First-principles data

Crystal & Symmetry & Case & Theory & Remark & Result & observed \\
\hline
CsCl-type TaMo & - & - & DFT (PBE) & - & near-Fermi-level density of states (DOS, window half-width ≈ 0.2 eV) 0.637 states/eV per atom; Voigt–Reuss–Hill shear modulus 79.84 GPa; E_VRH 214.7 GPa; elastic modulus C11 377.0 GPa; elastic modulus C12 156.1 GPa; elastic modulus C44 64.11 GPa & - \\
CsCl-type ScAg & - & - & WC & - & near-Fermi-level density of states (DOS, window half-width ≈ 0.2 eV) 0.820 states/eV per atom; ⟨vF⟩ 4.481 10⁵ m/s & - \\
ZrRuPtSi2 (zirconium ruthenium platinum silicide) & I-4m2, tetragonal & - & DFT (PBEsol) & - & near-Fermi-level density of states (DOS, window half-width ≈ 0.2 eV) 0.370 states/eV per atom; Voigt–Reuss–Hill shear modulus 99.93 GPa; E_VRH 258.5 GPa; elastic modulus C11 333.3 GPa; elastic modulus C12 153.4 GPa; elastic modulus C13 134.4 GPa & - \\
bcc K & - & [110] axis strained uniaxially by +1% & r2SCAN meta-GGA & - & near-Fermi-level density of states (DOS, window half-width ≈ 0.2 eV) 0.701 states/eV per atom; ⟨vF⟩ 8.984 10⁵ m/s; unscreened plasma energy averaged over polarisation directions 4.249 eV; ρ × λ (directional average) 22.86 10⁻¹⁶ Ω m²; energy difference ΔE with respect to the unstrained lattice -0.265 meV/atom; uniaxial stress σ (positive in tension) -0.024 GPa & unstrained K (Im-3m): plasma energy = 3.9 eV \\
intermetallic MgAg2Cd & Fm-3m, cubic & - & rSCAN & - & near-Fermi-level density of states (DOS, window half-width ≈ 0.2 eV) 0.256 states/eV per atom; ⟨vF⟩ 14.17 10⁵ m/s & - \\
B2 IrAl & Pm-3m & - & r2SCAN meta-GGA & doubtful & near-Fermi-level density of states (DOS, window half-width ≈ 0.2 eV) 0.206 states/eV per atom & - \\
Hf2CP & P-3m1, trigonal & - & PW91 & - & near-Fermi-level density of states (DOS, window half-width ≈ 0.2 eV) 0.517 states/eV per atom; ⟨vF⟩ 3.388 10⁵ m/s & - \\
SrIr2 & Fd-3m & - & r2SCAN meta-GGA & - & near-Fermi-level density of states (DOS, window half-width ≈ 0.2 eV) 0.954 states/eV per atom & - \\
CaSn2Sb2 (calcium tin antimonide) & P-3m1, trigonal & - & DFT-LDA & - & near-Fermi-level density of states (DOS, window half-width ≈ 0.2 eV) 0.541 states/eV per atom & - \\
CsCl-type LiAg & Pm-3m, cubic & - & DFT-LDA & - & near-Fermi-level density of states (DOS, window half-width ≈ 0.2 eV) 0.297 states/eV per atom; ⟨vF⟩ 10.13 10⁵ m/s; unscreened plasma energy averaged over polarisation directions 7.927 eV; ρ × λ (directional average) 8.842 10⁻¹⁶ Ω m² & - \\
rock-salt HfN & Fm-3m & - & DFT (PBEsol) & - & near-Fermi-level density of states (DOS, window half-width ≈ 0.2 eV) 0.301 states/eV per atom; ⟨vF⟩ 11.04 10⁵ m/s; unscreened plasma energy averaged over polarisation directions 9.314 eV; ρ × λ (directional average) 6.477 10⁻¹⁶ Ω m² & HfN (Fm-3m): plasma energy = 8.09 eV (film, 295 K, Drude-Lorentz fit to published optical spectra) \\
intermetallic WMoIrCu & Pmm2, orthorhombic & - & DFT (PBEsol) & - & near-Fermi-level density of states (DOS, window half-width ≈ 0.2 eV) 0.662 states/eV per atom; ⟨vF⟩ 4.107 10⁵ m/s; Voigt–Reuss–Hill shear modulus 121.4 GPa; E_VRH 320.4 GPa; unscreened plasma energy averaged over polarisation directions 5.026 eV; ρ × λ (directional average) 9.402 10⁻¹⁶ Ω m² & - \\
D022 VAl3 & I4/mmm, tetragonal & - & DFT (PBEsol) & doubtful & near-Fermi-level density of states (DOS, window half-width ≈ 0.2 eV) 0.206 states/eV per atom & - \\
Nb & - & [110] axis strained uniaxially by -2% & TPSS & - & near-Fermi-level density of states (DOS, window half-width ≈ 0.2 eV) 1.512 states/eV per atom; ⟨vF⟩ 5.566 10⁵ m/s & - \\
intermetallic AuAg2In & P-3m1, trigonal & - & PBEsol+SOC & - & near-Fermi-level density of states (DOS, window half-width ≈ 0.2 eV) 0.296 states/eV per atom; ⟨vF⟩ 10.06 10⁵ m/s & - \\
NiTe (nickel telluride) & P63/mmc, hexagonal & keeping the PdTe lattice & r²SCAN+rVV10 & - & near-Fermi-level density of states (DOS, window half-width ≈ 0.2 eV) 0.716 states/eV per atom; ⟨vF⟩ 4.315 10⁵ m/s; max. atomic spin moment ms 0.001 μB & - \\
Pd2AgSn & P-6m2 & - & DFT (PBE) & - & near-Fermi-level density of states (DOS, window half-width ≈ 0.2 eV) 0.355 states/eV per atom; ⟨vF⟩ 6.768 10⁵ m/s & - \\
Ti3NbN4 (titanium niobium nitride) & P4/mmm, tetragonal & - & r²SCAN+D3(BJ)-ATM & - & near-Fermi-level density of states (DOS, window half-width ≈ 0.2 eV) 0.406 states/eV per atom & - \\
intermetallic NiCu2Al & F-43m, cubic & - & DFT (PBE) & - & near-Fermi-level density of states (DOS, window half-width ≈ 0.2 eV) 0.392 states/eV per atom; ⟨vF⟩ 8.261 10⁵ m/s & - \\
intermetallic NbVMo & I4mm, tetragonal & - & DFT (PBE) & - & near-Fermi-level density of states (DOS, window half-width ≈ 0.2 eV) 1.036 states/eV per atom; ⟨vF⟩ 4.285 10⁵ m/s & - \\
intermetallic Pd2Cd3 & P-3m1, trigonal & keeping the Pd2In3 lattice & rev-vdW-DF2 & - & near-Fermi-level density of states (DOS, window half-width ≈ 0.2 eV) 0.384 states/eV per atom & - \\
Ti2AlC MAX phase & - & 5 GPa & DFT (PBEsol) & - & near-Fermi-level density of states (DOS, window half-width ≈ 0.2 eV) 0.335 states/eV per atom & - \\
L12 Pt3In & - & - & revPBE & - & near-Fermi-level density of states (DOS, window half-width ≈ 0.2 eV) 0.791 states/eV per atom; ⟨vF⟩ 3.778 10⁵ m/s & - \\
W2MoN3 & P-6m2 & - & DFT (PBE) & - & near-Fermi-level density of states (DOS, window half-width ≈ 0.2 eV) 0.567 states/eV per atom & - \\
HfTaCN & P4/mmm & - & DFT (PBEsol) & - & near-Fermi-level density of states (DOS, window half-width ≈ 0.2 eV) 0.302 states/eV per atom; ⟨vF⟩ 9.319 10⁵ m/s; unscreened plasma energy averaged over polarisation directions 7.927 eV; bare in-plane plasma frequency ωp,ab 7.697 eV; c-axis unscreened plasma energy 8.366 eV; ρ × λ (directional average) 7.433 10⁻¹⁶ Ω m² & - \\
Ba3Al2Si2 (barium aluminum silicide) & Immm, orthorhombic & - & DFT (PBEsol) & - & near-Fermi-level density of states (DOS, window half-width ≈ 0.2 eV) 0.565 states/eV per atom & - \\
intermetallic W3Re2 & R-3m, rhombohedral & - & optB86b-vdW & - & near-Fermi-level density of states (DOS, window half-width ≈ 0.2 eV) 0.712 states/eV per atom & - \\
fcc Hf & - & - & SCAN & - & near-Fermi-level density of states (DOS, window half-width ≈ 0.2 eV) 1.378 states/eV per atom; ⟨vF⟩ 4.823 10⁵ m/s & - \\
intermetallic CoNiSn2 & P4/mmm, tetragonal & - & WC & - & near-Fermi-level density of states (DOS, window half-width ≈ 0.2 eV) 0.667 states/eV per atom; ⟨vF⟩ 3.766 10⁵ m/s & - \\
intermetallic MoAg2 & Immm, orthorhombic & - & r2SCAN meta-GGA & - & near-Fermi-level density of states (DOS, window half-width ≈ 0.2 eV) 0.691 states/eV per atom; ⟨vF⟩ 4.072 10⁵ m/s; spin polarization ratio near the Fermi energy 47.96 %; max. atomic spin moment ms 0.894 μB & - \\
HfNbC2 (hafnium niobium carbide) & P4/mmm, tetragonal & keeping the TaNbC2 lattice & DFT (PBE) & - & near-Fermi-level density of states (DOS, window half-width ≈ 0.2 eV) 0.293 states/eV per atom; ⟨vF⟩ 7.121 10⁵ m/s & - \\
intermetallic ScAuSn & P63/mmc, hexagonal & keeping the LiAuSn lattice & DFT (PBEsol) & - & near-Fermi-level density of states (DOS, window half-width ≈ 0.2 eV) 0.776 states/eV per atom & - \\